MEAM (force field) predicts that hcp palladium (P6$_{3}$/mmc, no. 194) has a single-crystal elastic constant C44 of 40.24 GPa.

SevenNet-0 (machine-learned potential) gives trigonal ZnSiSb$_{2}$ (P3m1, no. 156) a single-crystal elastic constant C44 of 8.07 GPa.

GGA-PBEsol gives cubic zirconium(III) nitride a single-crystal elastic constant C44 of 121.8 GPa, a polycrystalline Poisson's ratio ν (Hill average) of 0.252, a polycrystalline longitudinal sound velocity of 8.078 km s⁻¹, a transverse elastic wave velocity in the polycrystal of 4.649 km s⁻¹ and a Debye temperature Θ$_{D}$ from the average sound velocity of 675.3 K. When it is measured, the C44 is 138 GPa (295 K, neutron scattering), the Poisson's ratio is 0.26 and the Debye temperature is 515 K (B1, calorimetric, computed per mole of metal atoms, not per mole of all atoms, low-temperature specific heat).

MACE-MPA-0 (machine-learned potential) predicts that rhombohedral ZnSiO$_{3}$ (zinc metasilicate) (R32, no. 155) has a single-crystal elastic constant C44 of 78.95 GPa, a polycrystalline Poisson's ratio ν (Hill average) of 0.331, a polycrystalline longitudinal sound velocity of 7.762 km s⁻¹, a transverse elastic wave velocity in the polycrystal of 3.898 km s⁻¹ and a Debye temperature Θ$_{D}$ from the average sound velocity of 621.6 K.

PET-OMat-S (machine-learned potential) predicts that hexagonal YCo$_{6}$Ge$_{6}$ (P6/mmm, no. 191) has a single-crystal elastic constant C44 of 65.85 GPa, a polycrystalline Poisson's ratio ν (Hill average) of 0.270, a polycrystalline longitudinal sound velocity of 5.734 km s⁻¹, a transverse elastic wave velocity in the polycrystal of 3.217 km s⁻¹ and a Debye temperature Θ$_{D}$ from the average sound velocity of 446.6 K.

MACE-MPA-0 (machine-learned potential) gives Si5Ge3Sn2 (R3m) a single-crystal elastic constant C44 of 28.81 GPa, a polycrystalline Poisson's ratio ν (Hill average) of 0.304, a Vickers hardness H$_{V}$ from an empirical formula of 4.817 GPa, a polycrystalline longitudinal sound velocity of 5.225 km s⁻¹, a transverse elastic wave velocity in the polycrystal of 2.775 km s⁻¹ and a Debye temperature Θ$_{D}$ from the average sound velocity of 320.6 K.

r²SCAN gives B2 ScCd (Pm-3m) (at 1 GPa) a single-crystal elastic constant C44 of 65.97 GPa, a polycrystalline Poisson's ratio ν (Hill average) of 0.292, a polycrystalline longitudinal sound velocity of 4.601 km s⁻¹, a transverse elastic wave velocity in the polycrystal of 2.495 km s⁻¹ and a Debye temperature Θ$_{D}$ from the average sound velocity of 298.0 K.

vdW-DF-cx gives face-centered cubic elemental rhodium a single-crystal elastic constant C44 of 208.4 GPa. Experiment gives it a C44 of 184.1 GPa (single crystal, 300 K).

GGA-PBE predicts that trigonal ZnHgSeTe (P3m1, no. 156) (on the lattice of CdHgSeTe) (remark: doubtful) has a single-crystal elastic constant C44 of 13.66 GPa, a polycrystalline Poisson's ratio ν (Hill average) of 0.293, a polycrystalline longitudinal sound velocity of 2.596 km s⁻¹, a transverse elastic wave velocity in the polycrystal of 1.404 km s⁻¹ and a Debye temperature Θ$_{D}$ from the average sound velocity of 144.9 K.

PET-MAD-S 1.6 (machine-learned potential) predicts that hexagonal MoTiN$_{2}$ (P$\bar{6}$m2, no. 187) has a single-crystal elastic constant C44 of 170.8 GPa.

DFT-LDA predicts that CuAu-I-type Ga$_{2}$SbAs has a single-crystal elastic constant C44 of 45.74 GPa, a polycrystalline Poisson's ratio ν (Hill average) of 0.253, a Vickers hardness H$_{V}$ from an empirical formula of 5.487 GPa, a polycrystalline longitudinal sound velocity of 4.462 km s⁻¹, a transverse elastic wave velocity in the polycrystal of 2.566 km s⁻¹ and a Debye temperature Θ$_{D}$ from the average sound velocity of 289.1 K.

SevenNet-0 (machine-learned potential) predicts that tetragonal Cs$_{2}$Sr$_{2}$BrCl$_{5}$ (I4/mmm, no. 139) has a single-crystal elastic constant C44 of 6.05 GPa, a polycrystalline Poisson's ratio ν (Hill average) of 0.297, a polycrystalline longitudinal sound velocity of 3.317 km s⁻¹, a transverse elastic wave velocity in the polycrystal of 1.784 km s⁻¹ and a Debye temperature Θ$_{D}$ from the average sound velocity of 175.6 K.

r²SCAN predicts that cubic LuH$_{2}$ (lutetium dihydride) (Fm$\bar{3}$m, no. 225) (on the lattice of LaH2) has a single-crystal elastic constant C44 of 17.51 GPa, a polycrystalline Poisson's ratio ν (Hill average) of -0.173, a polycrystalline longitudinal sound velocity of 2.464 km s⁻¹, a transverse elastic wave velocity in the polycrystal of 1.867 km s⁻¹ and a Debye temperature Θ$_{D}$ from the average sound velocity of 241.1 K.

PET-OMat-S (machine-learned potential) predicts that rhombohedral Li$_{3}$CoF$_{6}$ (R$\bar{3}$, no. 148) has a single-crystal elastic constant C44 of 31.29 GPa, a polycrystalline Poisson's ratio ν (Hill average) of 0.310, a polycrystalline longitudinal sound velocity of 5.052 km s⁻¹, a transverse elastic wave velocity in the polycrystal of 2.650 km s⁻¹ and a Debye temperature Θ$_{D}$ from the average sound velocity of 406.3 K.

DFT-LDA predicts that tetragonal In$_{2}$PSb (P$\bar{4}$m2, no. 115) (remark: doubtful) has a single-crystal elastic constant C44 of 33.11 GPa, a polycrystalline Poisson's ratio ν (Hill average) of 0.309, a Vickers hardness H$_{V}$ from an empirical formula of 3.731 GPa, a polycrystalline longitudinal sound velocity of 4.047 km s⁻¹, a transverse elastic wave velocity in the polycrystal of 2.128 km s⁻¹ and a Debye temperature Θ$_{D}$ from the average sound velocity of 230.3 K.

MACE-MPA-0 (machine-learned potential) gives tetragonal Sr$_{2}$TiMnO$_{6}$ (P4/mmm, no. 123) a single-crystal elastic constant C44 of 96.52 GPa.